| crystal | symmetry | theory | enthalpy of formation [eV atom⁻¹] | measured |
|---|---|---|---|---|
| CrMoO4 (chromium molybdenum oxide) | #12 | r²SCAN+U | -2.12 | - |
| CsCd2AlTe4 (cesium cadmium aluminum telluride) | #20 | r²SCAN | -0.75 | - |
| MnNbBr6 (manganese niobium bromide) | #162 | r²SCAN+U+rVV10 | -1.08 | - |
| TaPt intermetallic | #123 | GGA-PBE | -0.64 | - |
| LaZn2 intermetallic | #74 | GGA-PBE | -0.37 | formation enthalpy = -101.1 kJ/mol (powder, 298 K, solution calorimetry in liquid tin) |
| LiCuFe2Te2S2 | P2221 | r²SCAN | -0.48 | - |
| ZrMo3 intermetallic | #223 | r²SCAN | 0.26 | - |
| lithium pyrosilicate | #113 | r²SCAN+rVV10 | -2.64 | - |
| SrLaCuFeO5 | #9 | r²SCAN+U | -2.44 | - |
| PaPtGe (protactinium platinum germanide) | #156 | r²SCAN | -0.96 | - |
| RbSrBi intermetallic | #187 | r²SCAN | -0.62 | - |
| KCdP (potassium cadmium phosphide) | #187 | HSEsol | -0.38 | - |